{"formula": "HfZr2Ta3N6", "sg": "Pmm2", "case": "biaxially strained by -1% in the (010) plane", "xc": "PET-MAD-S 1.6 (machine-learned potential)", "mean atomic volume [Å³ per atom]": 11}
{"formula": "RbN2", "sg": "I4/mmm", "case": "biaxially strained by +0.75% in the (100) plane", "xc": "PET-OMat-S (machine-learned potential)", "mean atomic volume [Å³ per atom]": 23}
{"formula": "LuAlNb2O8", "sg": "Cm", "xc": "DFT-r2SCAN", "mean atomic volume [Å³ per atom]": 13}
{"formula": "PdNiGeSi", "sg": "Pm", "xc": "DFT-PBE", "mean atomic volume [Å³ per atom]": 15}
{"formula": "bcc Fe", "sg": "Im-3m", "case": "+3% biaxial strain in the (001) plane", "xc": "DFT-PBE", "mean atomic volume [Å³ per atom]": 12, "lab value": "unstrained Fe (Im-3m): volume = 11.78 Å³/atom (diffraction)"}
{"formula": "IrNiGe", "sg": "P63/mmc", "xc": "DFT-PBEsol", "mean atomic volume [Å³ per atom]": 13}
{"formula": "MgZn5O6", "sg": "Cm", "case": "biaxially strained by -1.5% in the (001) plane", "xc": "DFT-PBEsol", "mean atomic volume [Å³ per atom]": 12}
{"formula": "Co3PdB2", "sg": "Fmm2", "case": "(100)-layered antiferromagnetic order", "xc": "DFT-PBEsol", "mean atomic volume [Å³ per atom]": 9}
{"formula": "Ti3Nb2Al11", "sg": "P4mm", "xc": "PET-MAD-S 1.6 (machine-learned potential)", "mean atomic volume [Å³ per atom]": 16}
{"formula": "Cd2SSe", "sg": "P-4m2", "xc": "Stillinger-Weber (force field)", "mean atomic volume [Å³ per atom]": 26}
{"formula": "Ni2AuAg", "sg": "Pmm2", "case": "-1% uniaxial strain parallel to [100]", "xc": "DFT-PBEsol", "mean atomic volume [Å³ per atom]": 14}
{"formula": "L12 LaSn3", "sg": "Pm-3m", "xc": "DFT-PBE", "mean atomic volume [Å³ per atom]": 28, "lab value": "volume = 27.17 Å³/atom (diffraction)"}
{"formula": "WReSe2Te2", "sg": "P-6m2", "xc": "PBE+D3(BJ)", "mean atomic volume [Å³ per atom]": 22}
{"formula": "ordered Ta1.5Nb0.5O5", "sg": "Pm", "case": "+1.5% uniaxial strain parallel to [001]", "xc": "PET-OMat-S (machine-learned potential)", "mean atomic volume [Å³ per atom]": 14}
{"formula": "K2ZrWO6", "sg": "P4/mmm", "xc": "DFT-r2SCAN", "mean atomic volume [Å³ per atom]": 13}
{"formula": "InGaAl2Se6", "sg": "P-3m1", "xc": "DFT-PBEsol", "mean atomic volume [Å³ per atom]": 23}